Task: estimate the HSE result for TiCa4Ba2O8 (I4/mmm) (on the lattice of Ba2Sr4TiO8).
Answer: calculated band gap 4.0 eV

Q: What does r2SCAN+D3(BJ)-ATM give for Ti3Al (P63/mmc) (-0.5% biaxial strain in the (11-20) plane)?
A: The calculated band gap is 0.0 eV.
In experiments on unstrained Ti3Al (P63/mmc), the band gap is 0 eV (metallic, no gap).

Q: What does vdW-DF2 give for GaIn4As2Sb3 (I-4m2) (+2% uniaxial strain along [100])?
A: The calculated band gap is 0.0 eV.

Task: estimate the HSE result for RuHfGe (Pnma) (-1% biaxial strain in the (100) plane).
Answer: calculated band gap 0.0 eV

Task: estimate the r2SCAN-L result for ZnLiCa2Ba2 (Amm2).
Answer: calculated band gap 0.0 eV

Q: What does rMS-RPBEl give for V2MoTe6 (C2/m) (+1.5% uniaxial strain along [100])?
A: The calculated band gap is 0.0 eV.

Q: What does PBEsol+D3(BJ) give for C6H18AlCl3N2 (Pnma)?
A: The calculated band gap is 5.8 eV.

Q: What does mBEEF give for SnCa2Sr4GeS8 (C2/m)?
A: The calculated band gap is 2.3 eV.

Q: What does r2SCAN+rVV10 give for Al2Ni2PtCu (Amm2) (-0.8% uniaxial strain along [001])?
A: The calculated band gap is 0.0 eV.

Q: What does HSE give for Al5As4P (I-4)?
A: The calculated band gap is 2.1 eV.

Task: estimate the M06-2X result for Pb3SrTa2O9 (P-3m1).
Answer: calculated band gap 6.8 eV

Task: estimate the MS1 result for Cu2SiSe3 (Cc).
Answer: calculated band gap 0.7 eV

Q: What does r²SCAN give for NbTaCr2C4 (Imma) (Imma order with 62% unlike pairs) (remark: not the ground state)?
A: The calculated band gap is 0.0 eV.

Q: What does HSE give for IrLa6O12 (R-3) (+1% biaxial strain in the (0001) plane) (remark: doubtful: the run may have ended in a false, metastable or unconverged electronic or spin state)?
A: The calculated band gap is 0.6 eV.

Task: estimate the GGA-PBEsol result for Ir2Nb (C2/m).
Answer: calculated band gap 0.0 eV

Q: What does HSE give for rhombohedral TaBiBa2O6 (+3.6% shear strain between [1-100] and [0001])?
A: The calculated band gap is 3.6 eV.
Experimentally, TaBiBa2O6 (R-3) has a band gap of 3.2 eV (film, 40 nm, optical absorption).